Simulation summary

We ran PBE0 on a neutral S vacancy (site 1 of 3) in Pb4Sn2S3Se3 in Pmm2 (24-atom cell) (remark: doubtful: the k-mesh, or the interpolation on it, may be too coarse) and found that its calculated widest gap near the Fermi level is 0.646 eV and its calculated gap between filled and empty levels is 0.646 eV.
In experiments on undoped La2Sn2O7 (pyrochlore, Fd-3m), the band gap is 4.5 eV. We ran HSE on the Ti_La defect in pyrochlore La2Sn2O7 (substitution level 1/8) and found that its calculated widest gap near the Fermi level is 2.312 eV, its calculated gap between filled and empty levels is 2.053 eV, its net spin moment of the cell is 1 μB and its largest spin moment on one atom is 0.752 μB.
We ran r²SCAN on the V_S⁰ defect (next to 1 Cu) in Ba2Cu2HfS5 in #12 (30 atoms/cell) and found that its calculated widest gap near the Fermi level is 0.577 eV and its calculated gap between filled and empty levels is 0.577 eV.
We ran r²SCAN on Ge substituting for P (site 3 of 3) in InAl3P3As in Pmm2 (1 in 12) and found that its calculated widest gap near the Fermi level is 1.404 eV and its calculated gap between filled and empty levels is 0.000 eV.
When the As_Sb defect in GaAlSb2 in #122 (substitution level 1/16) is calculated with evGW@r2SCAN, the calculated widest gap near the Fermi level is 1.190 eV and the calculated gap between filled and empty levels is 1.190 eV.
In experiments on undoped CaSnO3 (R-3), the band gap is 4.4 eV (powder, optical absorption). When Ti substituting for Sn in CaSnO3 in R-3 (1 in 8) is calculated with GGA-PBEsol, the calculated widest gap near the Fermi level is 3.171 eV and the calculated gap between filled and empty levels is 3.171 eV.
When the P_S defect in NaHS in #160 (substitution level 1/12) is calculated with r2SCANh, the calculated widest gap near the Fermi level is 3.033 eV, the calculated gap between filled and empty levels is 0.000 eV, the net spin moment of the cell is 1 μB and the largest spin moment on one atom is 0.374 μB.
We ran HSE on the Se_Te defect (4-fold site) in Cs2Te3 in #71 (substitution level 1/21) (remark: doubtful: the cells may differ in a second way, such as a distortion that only some of them made, so their differences needn't come from the stated change) and found that its calculated widest gap near the Fermi level is 1.401 eV and its calculated gap between filled and empty levels is 1.401 eV.